Benchmark for Cs5AsP4Se12 (P42/m)

Volume. Calculations give 32.83 Å³/atom with r2SCAN+rVV10. Measurements give 32.66 Å³/atom (100 K, diffraction).